| Crystal | Symmetry | Case | expt. | Functional | Remark | Result |
|---|---|---|---|---|---|---|
| SrPtZn | P63/mmc | - | - | SCAN | doubtful | DOS within ~0.2 eV of EF 0.359 states/eV per atom |
| CaYPd4In2 | P-6m2 | - | - | DFT-r2SCAN | - | phonon-limited basal-plane resistivity at room temperature 10.91 μΩ-cm; phonon-limited resistivity along the c axis at room temperature 25.28 μΩ-cm; e-ph coupling constant 0.312; electronic mean free path ℓ at room temperature 9.712 nm |
| CaCu2Al | P63/mmc | - | - | DFT-HSE06 | - | calculated electronic band gap 0.0 eV |
| BeCuGaS3 | Cm | - | - | DFT-HSE06 | - | heat of formation -0.9 eV/atom |
| LaO2 | I4/mmm | - | - | DFT-PBEsol | - | DOS within ~0.2 eV of EF 0.387 states/eV per atom; mean Fermi speed 5.486 10⁵ m/s; polarization-averaged intraband plasma energy 5.097 eV; Drude ħω_p (ab-plane component) 1.281 eV; c-axis Drude plasma frequency 8.641 eV; orientationally averaged ρλ figure of merit 11.47 10⁻¹⁶ Ω m² |
| InAl7N8 | P3m1 | - | - | DFT (LDA) | - | calculated electronic band gap 1.5 eV |
| ordered In0.5Al0.5Sb0.25As0.75 | Cm | - | - | DFT (LDA) | - | orientationally averaged effective hole mass (harmonic average) 0.096 m₀ |
| Pb3CdS2Se2 | R3m | - | - | DFT (LDA) | - | heat of formation -0.6 eV/atom |
| HfGeO4 | I-4m2 | - | - | DFT-r2SCAN | - | orientationally averaged effective hole mass (harmonic average) 3.525 m₀ |
| ordered Cs0.5K0.5AgO2 | C2 | - | - | DFT (LDA) | doubtful: it relaxed to a cell whose proportions differ from the given one's by over 8% | electron effective mass m* 1.80 m₀ |
| zinc hexafluorostannate | R-3 | +1.5% biaxial strain in the (0001) plane | - | DFT (LDA) | - | calculated electronic band gap 3.7 eV |
| WIn2AsO8 | Cmmm | on the lattice of WIn2SbO8 | - | DFT-PBEsol | - | calculated electronic band gap 0.0 eV |
| BaNiBiO6 | P312 | on the lattice of BaPtBiO6 | - | DFT-HSE06 | - | magnetic moment 0.1 μB/atom |
| Sb3AsNb4O16 | P1 | - | - | DFT-HSE06 | - | heat of formation -2.1 eV/atom |
| GaAl6P4As3 | R3m | -2% biaxial strain in the (11-20) plane | - | PET-OMat-S (machine-learned potential) | - | volume per atom 21 Å^3/atom |
| HgIn4Sb4S | R3m | -1% uniaxial strain along [1-100] | - | CHGNet 0.3.0 (machine-learned potential) | - | volume per atom 34 Å^3/atom |
| CaGeTe2 | P4/mmm | - | - | DFT (LDA) | - | orientationally averaged effective hole mass (harmonic average) 0.113 m₀; GH 30.41 GPa; modulus of elasticity (Hill average) 76.65 GPa; elastic constant C11 95.67 GPa; elastic constant C12 51.65 GPa |
| Sr3PbTe4 | Pmmm | - | - | DFT-r2SCAN | - | calculated electronic band gap 2.0 eV |
| Ba2NF | R-3m | +0.8% biaxial strain in the (0001) plane | - | DFT-r2SCAN | - | calculated electronic band gap 1.2 eV |
| baria | P42/mnm | - | BaO (Fm-3m): band gap 3.8 eV | DFT-HSE06 | - | calculated electronic band gap 2.8 eV |
| Y2PtAu | Amm2 | - | - | DFT-r2SCAN | - | e-ph coupling constant 0.307; electronic mean free path ℓ at room temperature 8.579 nm |
| magnesium ditantalate | Imm2 | - | - | DFT-r2SCAN | - | D_calc 7.376 g/cm^3; mean distance to the closest neighbouring atom 1.952 Å; cell parameter a 5.590 Å; b lattice parameter 7.486 Å; c-axis length 5.188 Å; average distance from the Mg site to its 5 nearest neighbors 2.075 Å |
| B2PAs | Pmc21 | - | - | PET-OMat-S (machine-learned potential) | - | softest optical mode frequency at q = 0 (negative if unstable) 137.9 cm⁻¹ |
| sodium hydroselenide | P21/m | - | - | AM05 | - | calculated electronic band gap 2.4 eV |
| YBiV2O8 | I-4m2 | - | Bi0.5Y0.5VO4 (alloy, I41/amd): band gap 2.7 eV (diffuse reflectance onset) | DD-r2SCANH+SOC | - | calculated electronic band gap 4.6 eV |
| Ta2Nb2Pt | Cm | - | - | PET-OMat-S (machine-learned potential) | - | GH 58.57 GPa; modulus of elasticity (Hill average) 159.6 GPa; maximum phonon frequency at Γ (simulation cell) 213.4 cm⁻¹; mixing energy relative to Nb4Pt and Ta4Pt in the C2/m structure 1.296 meV atom⁻¹; ν (Hill average) 0.362; polycrystalline longitudinal sound velocity 4.400 km/s |
| CdZnSnO4 | Imma | - | - | DFT-r2SCAN | - | electron effective mass m* 0.22 m₀ |
| ZnTa2N4 | Fd-3m | - | - | r2SCAN+D3(BJ)-ATM | without LO-TO splitting | highest Γ-point phonon frequency 763 cm⁻¹ |
| YScAu2Ga2 | C2/m | - | - | DFT-r2SCAN | - | volume per atom 20 Å^3/atom |
| AsP | P-3m1 | at 2 GPa | - | r2SCAN+D3(BJ) | - | volume per atom 21 Å^3/atom |
| Cs2MgC2O6 | R-3m | - | - | MACE-MPA-0 (machine-learned potential) | - | bulk modulus 22 GPa |
| rhombohedral perovskite potassium metaniobate | - | +2% biaxial strain in the (0001) plane | unstrained KNbO3 (perovskite, Amm2): static permittivity 700 (298 K) | DFT-PBEsol | - | static dielectric constant 33 |